First-principles data

PbGeSeS₃ (P1) (in the unit cell of SnGeSeS₃) was studied in DFT (PBE), where its calculated energy gap equals 0.77 eV. wolframite nickel tungstate (spins antiparallel between neighbouring (001) planes) was studied in DFT (PBEsol), where its calculated energy gap equals 0.74 eV. Experiment gives NiWO4 (monoclinic wolframite, P2/c) a band gap of 3.0 eV (powder, 300 K, optical absorption). Ba₂BiTaS₆ (Fm3̄m) was studied in revPBE, where its calculated energy gap equals 1.10 eV. InGaSbCl (P3m1) (in the unit cell of InGaSbBr) was studied in DFT (PBE), where its calculated energy gap equals 0.00 eV. niobium diphosphide (I4/mmm) was studied in DFT (PBEsol), where its calculated energy gap equals 0.00 eV. Within HSE06@PBE, Sn₂Pt₂S₇Se (P3m1) (biaxially strained by -0.75% in the (0001) plane) (remark: doubtful: the step to a band edge, which was taken from another method's bands, may not hold here) is found to have a calculated energy gap of 1.17 eV. Within AM05, LiCr₃O₈ (Pnnm) (treated as non-magnetic) is found to have a calculated energy gap of 0.00 eV. YInN₂ (P4/nmm) (biaxially strained by -0.75% in the (001) plane) was studied in HSE06@PBE, where its calculated energy gap equals 1.70 eV. ScInSi₂O₇ (C2) (at 6 GPa) was studied in HSE06 hybrid DFT, where its calculated energy gap equals 5.68 eV. Within PBE+D3, Ga₃AlN₄ (P3m1) is found to have a calculated energy gap of 2.32 eV. Measurements on Al0.25Ga0.75N (alloy, amorphous) find an optical gap of 4.1 eV (film, from transmission cutoff near 300 nm, UV-visible transmission). Within DFT (PBEsol), cubic strontium titanate (Pm3̄m) (uniaxial strain ∥ [111]: +2.25%) is found to have a calculated energy gap of 1.71 eV. Measurements on unstrained SrTiO3 (cubic perovskite, Pm-3m) find a band gap of 3.2 eV. Within HSE06@PBE, a sheet of WS2 (+1% biaxial strain in its plane) is found to have a calculated energy gap of 2.16 eV.